formula & space group & system & method & remark & bulk modulus [GPa] & measured \\
\hline
Na & Im$\bar{3}$m & body-centred cubic before optimization & LDA & - & 9 & bulk modulus = 6.4 GPa (bcc) \\
cubic diamond (C) & - & pressurized to 3 GPa & PET-OMAD-S (machine-learned potential) & - & 436 & C (diamond, Fd-3m) at ambient pressure: bulk modulus = 443 GPa \\
GaBAsSb & R3m & (0001) in-plane biaxial strain of +1.6% & PBEsol & - & 74 & - \\
TiTaVC$_2$ & R3m & - & PET-OMat-S (machine-learned potential) & doubtful: the cell is unstable against strain in DFT & 200 & - \\
MgCdTe$_2$ & P3m1 & - & PET-OMAD-S (machine-learned potential) & - & 37 & - \\
BeHgS$_2$ & P$\bar{4}$m2 & - & LDA & - & 82 & - \\
CrMo & Pm$\bar{3}$m & - & PBEsol & - & 279 & - \\
half-Heusler TiNiSn & F$\bar{4}$3m & - & PBEsol & - & 138 & bulk modulus = 124.9 GPa \\
TlYS$_2$ & R$\bar{3}$m & - & PET-OMAD-S (machine-learned potential) & - & 50 & - \\
Heusler LiNi2Ge & Fm-3m & - & r2SCAN & - & 151 & - \\
GeSi$_3$ & P3m1 & - & PBEsol & - & 87 & - \\
VGeSi & I4mm & - & PBEsol & - & 164 & - \\
LiHF$_2$ & R$\bar{3}$m & - & PBEsol & - & 53 & - \\
alpha-CsCl & - & - & LDA & - & 25 & bulk modulus = 18.2 GPa (CsCl type, 300 K, adiabatic) \\
fcc Pt & - & - & r2SCAN & - & 273 & bulk modulus = 278.3 GPa (298 K, isothermal) \\
NaCl-type AgCl & - & - & GFN1-xTB (tight binding) & - & 63 & bulk modulus = 44 GPa \\
Ti$_2$Pt$_2$GeSi & P$\bar{4}$m2 & - & PET-OMAD-S (machine-learned potential) & - & 164 & - \\
B$_2$NP & Amm2 & -4.5% strain applied along the [100] axis & PBE+D3(BJ) & - & 164 & - \\
TiAg$_3$ & P4/mmm & - & EAM (force field) & - & 103 & - \\
Sc$_3$Rh$_2$Au & P$\bar{3}$m1 & - & PET-OMAD-S (machine-learned potential) & - & 129 & - \\
Cu$_3$Al$_2$InO$_6$ & C2/m & - & PET-OMAD-S (machine-learned potential) & - & 161 & - \\
Li$_2$CuPb & F$\bar{4}$3m & - & LDA & - & 60 & - \\
NaCl-type CsF & - & - & PBEsol & - & 26 & bulk modulus = 23.5 GPa (rock-salt) \\
face-centered tetragonal In & - & pressurized to 2 GPa & PBEsol & - & 55 & In (fct, I4/mmm) at ambient pressure: bulk modulus = 41.1 GPa \\
Mg$_2$RhAu & P4/mmm & - & PBEsol & - & 116 & - \\
CuAl$_3$ & I4/mmm & - & PET-OMAD-S (machine-learned potential) & - & 89 & - \\
Sc$_2$YN$_3$ & I4/mmm & - & PET-OMAD-S (machine-learned potential) & - & 182 & - \\
face-centered cubic Pb & - & pressurized to 2 GPa & PET-OMAD-S (machine-learned potential) & - & 49 & Pb (Fm-3m) at ambient pressure: bulk modulus = 45.8 GPa (293 K, typical value) \\
Ga2PAs & R-3m & - & GFN1-xTB (tight binding) & - & 74 & - \\
delafossite CuGaO$_2$ & - & - & PET-OMAD-S (machine-learned potential) & - & 162 & bulk modulus = 202 GPa (delafossite, powder) \\
GaB$_2$N$_2$P & I$\bar{4}$m2 & - & MACE-MPA-0 (machine-learned potential) & - & 168 & - \\
cubic InP & F$\bar{4}$3m & (111) in-plane biaxial strain of +0.75% & PBEsol & - & 63 & unstrained InP (zincblende, F-43m): bulk modulus = 71.1 GPa (single crystal, 300 K, from measured elastic constants, ultrasonic wave velocities) \\